Simulation summary

## ordered Sr$_{0.5}$Ca$_{0.5}$TiO$_3$ (Cmmm, orthorhombic), -2% equibiaxial strain in (001)
RPBE+U results
volume: 12.0 Å^3/atom

## Nb-Ru-Co compound Nb$_2$RuCo$_3$ (P6$_3$/mmc, hexagonal)
PBEsol results
volume: 12.9 Å^3/atom

## Sn7Si (P3m1), -1.5% biaxial strain in the (0001) plane
PBEsol results
volume: 32.1 Å^3/atom

## magnesium germanium nitride (P3m1, trigonal), +0.8% uniaxial strain parallel to [0001]
PBE results
volume: 12.4 Å^3/atom

## Pb6SSe2Te3 (C2/m), +2.4% biaxial strain in the (001) plane
GFN1-xTB (tight binding) results
volume: 27.7 Å^3/atom

## Zr2Nb3N5 (R-3m), at 3 GPa
PBE results
volume: 11.2 Å^3/atom

## hafnium tantalum chromium carbide (Hf$_2$Ta$_3$CrC$_6$) (Cm, monoclinic)
MACE-MPA-0 (machine-learned potential) results
volume: 11.2 Å^3/atom

## vacancy-ordered double perovskite potassium hexabromoplatinate(IV) (Fm$\bar{3}$m, cubic)
revPBE results
volume: 36.2 Å^3/atom
observed: volume 30.80 Å³/atom (diffraction)

## Sc$_2$SeTe$_2$ (R$\bar{3}$m, rhombohedral)
PBE+D3(BJ) results
volume: 25.9 Å^3/atom

## anatase titanium dioxide (I4$_1$/amd, tetragonal)
LDA results
volume: 11.1 Å^3/atom
observed: volume 11.17 Å³/atom (diffraction)

## Pb$_2$SbNbO$_6$ (Amm2, orthorhombic)
PBEsol results
volume: 15.5 Å^3/atom

## magnesium zinc oxide (MgZn$_2$O$_3$) (Imm2, orthorhombic), -2.4% uniaxial strain parallel to [001]
vdW-DF2 results
volume: 12.9 Å^3/atom